Calculated properties

r2SCAN+U run on TiLiP2O7 (space group P2_1) (remark: the magnetic order is undecided) finished: maximum magnetic moment on an individual atom = 0.71 μB, spontaneous magnetization = 0.09 T, E(lowest non-FM order) − E(FM) = 0.0 meV per magnetic atom
r2SCAN+rVV10 run on Rb2LaCo4Ge4 (space group I4/mmm) finished: magnetization M = 0.00 μB per atom
r2SCAN meta-GGA run on CeOs2 (space group Fd-3m) finished: magnetization M = 0.00 μB per atom
r2SCAN meta-GGA run on BiLi7Se2 (space group Immm) finished: bulk modulus = 31 GPa
r2SCAN meta-GGA run on AlFe6Zr4Si (space group P-3m1) finished: volume per atom = 14.9 Å³ per atom
HSE06 hybrid DFT run on ordered In0.5Ga0.5N (space group P-4m2) finished: calculated band-gap energy = 0.76 eV [observed: In0.5Ga0.5N (alloy, wurtzite, P63mc): band gap 1.75 eV (film, 295 K, optical absorption)]
HSE06 hybrid DFT run on MgCu2GeO4 (space group P2/m) finished: volume per atom = 10.9 Å³ per atom
r2SCAN meta-GGA run on Al4GaFe7 (space group P-3m1) finished: maximum magnetic moment on an individual atom = 2.63 μB, spontaneous magnetization = 1.29 T, abs((N_↑ − N_↓)/(N_↑ + N_↓)) at EF = 52 %, E(lowest non-FM order) − E(FM) = 23 meV per magnetic atom
RPA, on RPBE's structures run on CuPt2Ni (space group P4/mmm), (111) surface plane, sites: 1 finished: hydrogen adsorption energy in the random phase approximation = -0.47 eV
r2SCAN+rVV10 run on Zn3Co (space group Pm-3m), (110) surface plane finished: surface energy γ = 1.82 J/m^2
r2SCAN+rVV10 run on Hg2AgCsSi2Te6 (space group P-1) finished: bulk modulus = 20 GPa
r2SCAN meta-GGA run on Nd3SbSe3 (space group R3c) finished: volume per atom = 27.0 Å³ per atom
r2SCAN meta-GGA run on Bi2Ge2S5 (space group Pnma), (100) surface plane finished: surface energy γ = 0.16 J/m^2
r2SCAN meta-GGA run on ordered Sn0.5Ge1.5S3 (space group P2_1) finished: volume per atom = 26.3 Å³ per atom
r2SCAN+D4 run on Sc3RhS6 (space group C2/c) finished: formation energy = -1.78 eV per atom
r2SCAN meta-GGA run on BiLa3O6 (space group Ia-3) finished: D_calc = 6.62 g/cm³, formation energy ΔEcp relative to the most competing phases = 51 meV atom⁻¹, atomization energy per atom = 6.17 eV per atom